manganese(II) carbodiimide (MnCN2) [R-3m] / DFT (r2SCAN) / shear modulus G: 32 GPa / Young's modulus of elasticity: 88 GPa
Ra2LuSbO6 [Fm-3m] / DFT (r2SCAN) / D_calc: 9.28 g/cc / cohesive energy: 5.56 eV per atom
V3Re5B4 [Amm2] / DFT (r2SCAN) / cell volume per atom: 11.1 Å^3/atom
Eu2SnS4 [Ama2] / DFT (PBE) / cell volume per atom: 26.4 Å^3/atom [lab value: Eu2SnS4 (Pnma): volume 26.41 Å³/atom (diffraction)]
sulfur tetrabromide (SBr4) [P-43m] / r2SCAN+D4 / calculated band-gap energy: 2.11 eV
AgMnO2 [I-42d] / r2SCAN+U / D_calc: 6.47 g/cc / energy relative to competing phases: 283 meV/atom
Li2AgSn [F-43m] / DFT (PBE) / enthalpy of formation: -0.38 eV per atom
Rh2HfSn [Fm-3m] / DFT (r2SCAN) / cell volume per atom: 16.8 Å^3/atom